CsAgBr2 (Cmcm): calculated and measured properties

Volume: calculated: DFT (r2SCAN) 34.38 Å³/atom; HSEsol 32.86 Å³/atom; r2SCAN+rVV10 33.04 Å³/atom; DFT-PBE 35.92 Å³/atom; the RPA on the volume (on r2SCAN's orbitals) 33.07 Å³/atom; optB86b-vdW 33.2 Å³/atom | experiment: 33.86 Å³/atom (diffraction)